barium diselenide (C2221, orthorhombic) by r2SCAN+rVV10 => bulk modulus 35 GPa
intermetallic YAu2 (I4/mmm, tetragonal) by r2SCAN => bulk modulus 108 GPa
intermetallic Lu3Sc4MgIr8 (Pm-3m, cubic) by r2SCAN => bulk modulus 169 GPa
NaGe3N4 (Pbca, orthorhombic) by r2SCAN+rVV10 => bulk modulus 144 GPa
Te2Se (C2, monoclinic) by r2SCAN => bulk modulus 16 GPa
NiAs-type FeN (P63/mmc) by r2SCAN => bulk modulus 84 GPa; vs lab value: bulk modulus 198 GPa (synchrotron powder XRD in a diamond anvil cell)
huntite (CaMg3(CO3)4) by r2SCAN => bulk modulus 110 GPa
beryllium diphosphide (Pna21, orthorhombic) by r2SCAN => bulk modulus 87 GPa
intermetallic Y3Au3Bi4 (P3m1, trigonal) by r2SCAN+rVV10 => bulk modulus 63 GPa
magnesium zirconium nitride (MgZr4N6) (C2/m, monoclinic) by r2SCAN => bulk modulus 189 GPa
Nb2Se (P4/nmm) by r2SCAN => bulk modulus 65 GPa
Ti3Po2O10 (Pbcn, orthorhombic) by r2SCAN => bulk modulus 152 GPa